Simulation summary

CaF2-type cobalt disilicide, (111) surface, d_slab = 15.3 Å
functional: LDA
work function: 5.29 eV
observed: CoSi2 (Fm-3m): work function 4.77 eV (photoemission in ultrahigh vacuum)

W₂S₃Te [Pmn2₁], 2D sheet, 1L
functional: PBE+D3(BJ)
cleavage energy: 0.59 J/m2